Formula & Space group & System & Theory & Remark & Result & observed \\
\hline
SrRuO3 & Pnma & +4.5% shear strain between [010] and [001] & PBE & - & mean density of states in a window of roughly ±0.4 eV centred on EF 0.468 states/eV per atom; spin polarisation near the Fermi level -32.53 %; max. atomic spin moment ms 1.363 Bohr magnetons & SrRuO3 (Pnma): ordered moment = 1.4 μB (for Ru, at a low temperature, by neutron diffraction, on a powder) \\
Ru2CuAl6 & C2/m & - & PET-OMAD-S (machine-learned potential) & - & cell volume per atom 13.8 Å^3/atom & - \\
cubic perovskite strontium titanate & - & +3% [111] uniaxial strain & rigid-ion Morse (force field) & - & ΔE vs. the undeformed cell 9.885 meV atom⁻¹; applied uniaxial stress (σ > 0 for tension) 8.683 GPa & - \\
Pb2GaSbO6 & P4/mmm & - & r2SCAN & - & cell volume per atom 12.5 Å^3/atom & - \\
CoAl3 & R-3m & - & PBEsol & - & magnetization M 0.11 μB per atom & - \\
Zn2SSe & R3m & -0.8% [0001] uniaxial strain & Stillinger-Weber (force field) & - & ΔE vs. the undeformed cell 0.480 meV atom⁻¹; applied uniaxial stress (σ > 0 for tension) -0.892 GPa & - \\
LiZnGa2 & P2/m & - & PBEsol & - & mean density of states in a window of roughly ±0.4 eV centred on EF 0.283 states/eV per atom & - \\
KMgBi & P4/nmm & - & PBEsol & - & formation energy from the elements -0.50 eV/atom & - \\
PtNi3SiGe3 & Pm & under biaxial strain of -3% in the (001) plane & SCAN & - & mean density of states in a window of roughly ±0.2 eV centred on EF 0.335 states/eV per atom & - \\
lithium chloride & P6_3/mmc & - & WC & - & formation energy from the elements -1.78 eV/atom & LiCl (Fm-3m): formation enthalpy = -94 kcal/mol \\
boron phosphide & P-6m2 & - & PBE & - & density 3.329 g/cc; mean nearest-neighbour distance 2.188 Å; cell length a 2.999 Å; unit-cell parameter c 2.676 Å; minimum B–neighbor distance d_min 2.188 Å & BP (cubic, F-43m): density = 2.97 g/cm³ \\
MgScAlO4 & R3m & at p = 8 GPa & PBEsol & - & lowest zone-center optical phonon frequency (negative if imaginary) 141.6 cm-1 & - \\
tantalum pentoxide & I4/mmm & - & BLYP & - & computed band gap Eg 1.56 eV & Ta2O5 (phase not stated): band gap = 4.0 eV (n-type) \\
NiAgGa2 & Amm2 & - & r2SCAN & - & mean density of states in a window of roughly ±0.2 eV centred on EF 0.401 states/eV per atom; average band velocity magnitude at EF 7.203 10⁵ m/s & - \\
MgHfAs2 & R-3m & - & LDA & - & mean density of states in a window of roughly ±0.2 eV centred on EF 0.197 states/eV per atom; average band velocity magnitude at EF 6.472 10⁵ m/s & - \\
K2NaAsCl6 & Fm-3m & at p = 1 GPa & r²SCAN+D3(BJ) & - & directionally averaged hole effective mass (harmonic mean) 2.145 m₀ & - \\
Ti3HfCN3 & R3m & - & PET-OMAD-S (machine-learned potential) & without LO-TO splitting & ω_max(Γ) 671 cm-1 & - \\
Zn2InGaO5 & P6_3/mmc & - & PBE & - & cell volume per atom 12.3 Å^3/atom & - \\
Ru2VN3 & P-6 & - & PBEsol & - & cell volume per atom 9.9 Å^3/atom & - \\
B2 MgAg & - & - & PBE+D2 & - & bulk modulus 69 GPa & bulk modulus = 66 GPa \\
BST50 & Cm & - & HSE06 & - & computed Eg^dir 3.717 eV & BaSrTi2O6 (alloy, Pm-3m): smallest direct gap = 3.96 eV (film, optical transmittance) \\
ZrRuN2 & R-3m & +1.5% uniaxial strain along [11-20] & GW (G₀W₀@PBEsol) & - & computed band gap Eg 0.89 eV & - \\
Cu2AsBr & P3m1 & +1.5% [11-20] uniaxial strain & PBE & - & cell volume per atom 21.2 Å^3/atom & - \\
B6N5Sb & P-62m & - & GFN1-xTB (tight binding) & - & Voigt–Reuss–Hill shear modulus 67.17 GPa; Hill Young's modulus EH 171.6 GPa; c11 697.6 GPa; c12 265.4 GPa; c13 6.18 GPa & - \\